Calculated properties

rutile GeO2 (P42/mnm) by HSE06@PBE -> computed direct band gap 3.170 eV [experiment: band gap = 4.6 eV (rutile)]
orthorhombic calcium dichloride (Pnnm) by HSE06@PBE -> computed direct band gap 7.200 eV [experiment: band gap = 10.5 eV (single crystal, XPS and quantum yield)]
BiScAl2O6 (I-42m), at 2 GPa by PBE -> computed direct band gap 2.426 eV
trigonal Cd3H4O5 (P-3m1) by LDA -> computed direct band gap 0.848 eV
zircon-type lanthanum orthovanadate, -1% (100) biaxial strain by PBE -> computed direct band gap 3.033 eV
Al2Ge4O11 (P-1) by HSE06@PBE -> computed direct band gap 4.206 eV
hexagonal ordered W0.5Mo0.5S2 (P-6m2) by B3LYP -> computed direct band gap 2.554 eV [experiment: W0.5Mo0.5S2 (alloy, 2H, P63/mmc): smallest direct gap = 1.94 eV (80 K, reflectance spectroscopy)]
monoclinic ordered ZnGa0.5Al1.5O4 (Cm), -1.5% (010) biaxial strain by LDA -> computed direct band gap 2.539 eV
orthorhombic ordered PbS0.25Se0.75 (Pmm2) by vdW-DF-cx (remark: doubtful) -> computed direct band gap 0.387 eV
cubic K2NaAsCl6 (Fm-3m), P = 2 GPa by PBE+rVV10L -> computed direct band gap 3.297 eV
trigonal Sn4HfGe3 (P3m1) by PBE (remark: doubtful: the gap is so narrow that the bands may be crossed or inverted) -> computed direct band gap 0.057 eV
open-framework elemental silicon (Si24) by GFN1-xTB (tight binding) -> computed direct band gap 0.541 eV [experiment: smallest direct gap = 1.51 eV (single crystal, optical absorption)]
monoclinic BiGaS3 (P2_1/m), in the unit cell of BiInS3 by PBEsol -> computed direct band gap 1.025 eV
tetragonal cadmium metatantalate (P4_2/mnm) by PBE -> computed direct band gap 2.859 eV
Pb2ZrTiO6 (Pmm2) by HSE06 -> computed direct band gap 3.681 eV
tetragonal Bi2ScAlO6 (P4/mmm) by PBE -> computed direct band gap 1.009 eV
rock-salt LiBr (Fm-3m) by PBE0 -> computed direct band gap 7.103 eV [experiment: band gap = 7.6 eV]
B6AlSb7 (Cm), +2.4% uniaxial strain along [100], other dimensions held by PBE -> computed direct band gap 0.431 eV
cubic perovskite lead metastannate, relaxed from Pm-3m by GW (G₀W₀@PBE) -> computed direct band gap 3.775 eV [experiment: PbSnO3 (Fd-3m): band gap = 2.8 eV (powder, UV-vis diffuse reflectance)]
rhombohedral InAlO3 (R3c) by PBEsol -> computed direct band gap 2.276 eV
trigonal GaAl2N3 (P3m1), [11-20]–[1-100] shear strain: +4.5% by GW (G₀W₀@LDA) -> computed direct band gap 4.251 eV [experiment: GaAl2N3 (alloy, P63mc): band gap = 4.87 eV (film, optical transmittance and reflectance)]
monoclinic SnSSe (P2_1/m) by HSE06@PBE -> computed direct band gap 1.413 eV
rhombohedral CsInPb2F6 (R3) by PBE -> computed direct band gap 3.604 eV
orthorhombic Pb2SnTiO6 (Amm2), -0.5% (001) biaxial strain by PBEsol -> computed direct band gap 2.190 eV